Computed values

crystal; symmetry; measured; theory; remark; result
rhombohedral BCAO; R-3; ordered moment 2.5 μB (single crystal, for Co, 1.8 K, VSM); DFT (r2SCAN); the magnetic order is undecided; "largest atomic moment 2.57 μB; magnetisation 0.41 T; lead of parallel spins over the best other order 0.0 meV per magnetic atom"
cubic NiMn2Se4; Fd-3m; -; DFT (r2SCAN); -; "largest atomic moment 3.78 μB; magnetisation 0.50 T; size of the spin polarisation at Fermi level 95 %; lead of parallel spins over the best other order 83 meV per magnetic atom"
orthorhombic Ti2PdCu2; Immm; -; DFT (r2SCAN); -; "largest atomic moment 0.50 μB; magnetisation 0.00 T; size of the spin polarisation at Fermi level 0.00 %; lead of parallel spins over the best other order -5 meV per magnetic atom"
Zn2Mn2Nb2O9; P-3c1; -; DFT (r2SCAN); -; "largest atomic moment 4.10 μB; magnetisation 0.00 T; lead of parallel spins over the best other order -56 meV per magnetic atom"
LiVP2Se6; C2; -; DFT (r2SCAN); the magnetic order is undecided; "largest atomic moment 1.81 μB; magnetisation 0.10 T; lead of parallel spins over the best other order 0.0 meV per magnetic atom"
rhombohedral NiSn(BO3)2; R-3; -; DFT (r2SCAN); the magnetic order is undecided; "largest atomic moment 1.70 μB; magnetisation 0.00 T; lead of parallel spins over the best other order 0.0 meV per magnetic atom"
orthorhombic NaBa3In; Cmcm; -; r2SCAN+rVV10; -; "largest atomic moment 0.17 μB; magnetisation 0.00 T; size of the spin polarisation at Fermi level 0.00 %; lead of parallel spins over the best other order -18 meV per magnetic atom"
cubic Ti6Fe7Al16; Fm-3m; -; DFT (r2SCAN); -; "largest atomic moment 2.12 μB; magnetisation 0.09 T; size of the spin polarisation at Fermi level 4 %; lead of parallel spins over the best other order -84 meV per magnetic atom"
monoclinic Cu2Mn3O8; C2/m; -; DFT (r2SCAN); -; "largest atomic moment 2.50 μB; magnetisation 0.00 T; lead of parallel spins over the best other order -2 meV per magnetic atom"
CuC3H2O4·H2O; Pmn21; -; r2SCAN+U+rVV10; the magnetic order is undecided; "largest atomic moment 0.72 μB; magnetisation 0.09 T; lead of parallel spins over the best other order 0.0 meV per magnetic atom"
orthorhombic ErFe4Ge2; Pnnm; -; DFT (r2SCAN); 4f moments left out; "largest atomic moment 2.68 μB; magnetisation 1.09 T; size of the spin polarisation at Fermi level 14 %; lead of parallel spins over the best other order 19 meV per magnetic atom"
triclinic Ca3Co16VO32; P1; -; r2SCAN+U; -; "largest atomic moment 1.84 μB; magnetisation 0.00 T"